DFT results

When Bi₂Cl₅F (I4/mmm, #139) is calculated with r²SCAN, the formation enthalpy is -1.27 eV per atom.
We ran PET-MAD-S 1.6 (machine-learned potential) on NaTlF₂ (R3̄m, #166) and found that its atomic volume is 16.4 Å³/atom.
We ran GGA-PBE on a (100)-oriented slab of WTa (about 11 Å thick, with Mo for the outermost Ta) and found that its work function is 4.08 eV.
When a nanosheet of SnTiZrSe₆ is calculated with GGA-PBEsol, the E_vac − E_VBM is 5.59 eV.
We ran PBE+D3(BJ) on Sn₂TiSe₆ (R3̄, #148) and found that its atomic volume is 23.9 Å³/atom.
We ran WC on a nanosheet of ordered MoS₁.₅Te₀.₂₅Se₀.₂₅ (remark: doubtful: it includes the strain energy of another functional's geometry) and found that its mixing enthalpy ΔH_mix with respect to Mo₂S₃Se and Mo₂S₃Te in the same 2D structure is 2.267 meV per atom.
When calcium manganate (100) (Pnma, #62) (5.3 Å film) is calculated with GGA-PBEsol (remark: not the ground state), the magnetic moment is 0.60 μ_B/atom.
When MoN (P3m1) is calculated with GGA-PBEsol, the density of states N(E) averaged over approximately EF ± 0.4 eV is 0.537 states/eV per atom.
We ran PBE+SOC on 4H-elemental silver (0001) (P6₃/mmc, #194) (16.3 Å film) and found that its density of states N(E) averaged over approximately EF ± 0.2 eV is 0.290 states/eV per atom.
Experimentally, SnS2 (P-3m1) has an ionisation energy of 6.54 eV. When a sheet of 4H-SnS2 (P63mc) (1 layer) is calculated with HSEsol, the E_vac − E_VBM is 7.38 eV.
When L10 NiCu is calculated with GGA-PBEsol, the Debye temperature from elastic constants is 423.8 K.
We ran optB86b-vdW on Sn₂Ga₂Ni₃ (C2/m, #12) and found that its calculated band gap Eg is 0.00 eV.
When rhodium ditelluride (100) (Pnnm, #58) (13.5 Å film) is calculated with GGA-PBE, the work function is 4.66 eV.
In experiments on WSi2 (I4/mmm), the work function is 4.7 eV (300 K). We ran GGA-PBEsol on C40 tungsten disilicide (0001) (4.4 Å film) and found that its work function is 4.49 eV.
When the point defect Cd_Ag in Al₂AgNiRu (I4mm, #107) (1 in 5) is calculated with GGA-PBEsol, the unit-cell edge length a is 2.989 angstrom, the cell length c is 15.17 angstrom, the ⟨dNN⟩ (dopant site, 14-fold coordination) is 2.863 angstrom and the change in average atomic volume is 0.974 %.
When Ru₂YP₂ (100) (I4/mmm, #139) (10.0 Å film) is calculated with GGA-PBE, the density of states N(E) averaged over approximately EF ± 0.2 eV is 0.489 states/eV per atom.
As measured, Os (P63/mmc) has a volume of 13.99 Å³/atom (diffraction). We ran GGA-PBE on Os (P63/mmc) and found that its atomic volume is 14.3 Å³/atom.
When the point defect Br_Se (site 1 of 2) in ordered In₀.₂₅Ga₀.₇₅Se₀.₅S₀.₅ (P3m1, #156) (25% Br) is calculated with PBE+D3(BJ), the ⟨dNN⟩ (dopant site, 3-fold coordination) is 2.760 angstrom and the change in average atomic volume is 0.424 %.
We ran PET-OMAD-S (machine-learned potential) on tetragonal gamma-lithium metaaluminate (001) (9.4 Å film) and found that its E_surf is 1.69 J m⁻².
In experiments on RuTe2 (Pa-3), the band gap is 0.39 eV (single crystal, optical absorption). We ran optB88-vdW on cubic ruthenium ditelluride and found that its calculated width of the largest electronic gap close to EF is 0.219 eV and its calculated E_LUMO − E_HOMO is 0.000 eV.
When a neutral N vacancy in spinel Sn3N4 (Fd-3m) (28-atom cell) is calculated with GGA-PBEsol (remark: doubtful), the total spin moment ms of the cell is 0.333 μB and the largest single-site spin moment (m_max) is 0.042 μB.
When Al₃Cu (112̄0) (R3̄m, #166) (7.1 Å film) is calculated with GGA-PBE, the density of states N(E) averaged over approximately EF ± 0.2 eV is 0.293 states/eV per atom.
We ran HSE06@PBE on β-NaS (P63/mmc) and found that its calculated smallest direct gap is 2.305 eV.
We ran GGA-PBE on the neutral point defect V_N (next to 3 Ge and 1 Hf) in Hf₃Ge₃N₈ (Imm2, #44) (28-atom cell, from the pure elements) (remark: doubtful: it includes the strain energy of another functional's geometry) and found that its defect formation enthalpy ΔHf is 1.50 eV.